Simulation summary

Within GFN1-xTB (tight binding), CSi7 (space group I-42m) is found to have a bulk elastic modulus of 108 GPa. Within PBE, hexagonal CdCsBr3 is found to have a calculated direct gap E_g,dir of 2.883 eV. As measured, it has an optical gap of 4.1 eV (experimental value quoted from earlier work).